r2SCAN predicts that NdPtGa [Pnma] has a rigidity modulus of 29.3 GPa, an elastic modulus (E) of 80.8 GPa, a Poisson's ratio σ of 0.38, a density of 10.9 g/cm^3, a bulk modulus under hydrostatic loading of 108 GPa and an elastic anisotropy (universal index) of 0.70. r2SCAN predicts that Y2FeSi2 [C2/m] has an average atomic basin volume of yttrium from Bader analysis of 16.2 Å^3, an average atomic basin volume of iron from Bader analysis of 16.5 Å^3 and an average atomic basin volume of silicon from Bader analysis of 24.2 Å^3. r2SCAN predicts that RhNi7Co4 [P-1] has a site-projected magnetic moment of Rh of 0.78 μB. r2SCAN gives CoMnS4 [P21/c] a cell volume per atom of 17 A^3/atom. r2SCAN + SOC gives PbBaSe2 [Pmm2] an energy separation of the spin-split valence bands of 44 meV, a valence-band spin-splitting strength αv of 0.71 eV Å, a conduction band spin-splitting energy of 300 meV and a conduction-band spin-splitting constant α of 3.3 eV Å. r2SCAN+rVV10 predicts that C20H13N3S [P-1] has a hole mass 18° off [110] of 1.1 m0, a hole mass 6° off [1−10] of 4.2 m0 and a m* of holes at 2° from the normal to (001) of 28 m0. r2SCAN gives RhBaF5 [P2_12_12_1] a minimum Rh–F interatomic distance of 1.95 Å and a minimum Ba–F interatomic distance of 2.69 Å. r2SCAN gives CuIrCa3 [Pmmn] an unscreened free-electron (Drude) plasma energy of 2.95 eV, a smallest principal Drude plasma energy ħω_p of 2.41 eV, an energy of the lowest plasmon mode of 9.97 eV, a −ε1/ε2 at 633 nm of 0.09, an αs (opaque sample) of 46 % and a T_vis of a 10 nm film of 37 %. HSE06 predicts that YInO3 [Pnma] has a calculated smallest direct gap of 4.28 eV and a calculated band gap with SOC of 4.28 eV. Experimentally, YInO3 (P63cm) has a band gap of 3.8 eV (powder, diffuse reflectance edge). r2SCAN gives MoBa2O5 [Pna2_1] a hole eff. mass (c direction) of 4.9 m0, an effective hole mass parallel to a of 6.5 m0 and an effective mass of holes in the b direction of 25 m0. r2SCAN predicts that Zn2MnGe [P4/mmm] has a net magnetic moment μ of 0.0 μ_B/atom. r2SCAN gives Nb4SnC2Se [P-6m2] an unscreened free-electron (Drude) plasma energy of 4.79 eV, a smallest principal Drude plasma energy ħω_p of 3.40 eV, an energy of the lowest plasmon mode of 20.72 eV, a −ε1/ε2 at 633 nm of 0.26, an αs (opaque sample) of 40 % and a T_vis of a 10 nm film of 27 %. r2SCAN predicts that Mn4Y3Ge4 [Immm] has a (ρλ)_max (worst transport axis) of 39.4 ×10⁻¹⁶ Ω m². r2SCAN predicts that Nb2TaTi4 [P-1] has a color coordinate L* of 77, a CIELAB a* of 3, a CIELAB yellow-blue coordinate b* of 3 and a metric chroma C*ab of 4. r2SCAN predicts that CoYC [P4/mmm] has an average atomic basin volume of yttrium from Bader analysis of 14.5 Å^3, an average atomic basin volume of cobalt from Bader analysis of 17.7 Å^3 and an average atomic basin volume of carbon from Bader analysis of 13.8 Å^3. r2SCAN+rVV10 predicts that C16H12O2S [P-1] has a mean Bader charge on carbon atoms of -0.05 e, a mean Bader charge on hydrogen atoms of 0.07 e, a mean Bader charge on oxygen atoms of -1.38 e and a mean Bader charge on sulfur atoms of 2.63 e. r2SCAN+rVV10 predicts that KIF [I4/mmm] has a heat of formation of -1.9 eV/atom. r2SCAN+rVV10 predicts that MgLa4Te7 [Cm] has a heat of formation of -1.7 eV/atom. r2SCAN+U predicts that Mn5La4BaO15 [C2/m] has a (ρλ)_max (worst transport axis) of 43.7 ×10⁻¹⁶ Ω m² and a spin polarization of the current of 100 %. r2SCAN+rVV10 predicts that C4H14Cl4N2Pd [P2_1/c] has a mean Bader charge on nitrogen atoms of -1.13 e, a mean Bader charge on hydrogen atoms of 0.23 e, a mean Bader charge on palladium atoms of 0.69 e, a mean Bader charge on carbon atoms of 0.15 e and a mean Bader charge on chlorine atoms of -0.57 e. r2SCAN gives ZrGeSi [Cmcm] an interband ε2 at 0.5 eV of 58, an interband ε2 at 0.75 eV of 42, an interband ε2 at 1 eV of 33, an interband ε2 at 1.25 eV of 29, an interband ε2 at 1.5 eV of 27 and an interband ε2 at 2 eV of 30. r2SCAN gives Rh3La [P6_3/mmc] a real part of the dielectric constant at a wavelength of 633 nm of -12 and an ε2 at 633 nm of 31. r2SCAN predicts that RhMoVTi [F-43m] has a color coordinate L* of 85, a CIELAB a* of 1, a CIELAB yellow-blue coordinate b* of 0.00 and a metric chroma C*ab of 1. r2SCAN gives LaMg2Cu2 [I4/mmm] an electronic DOS at the Fermi energy of 0.66 per eV per atom.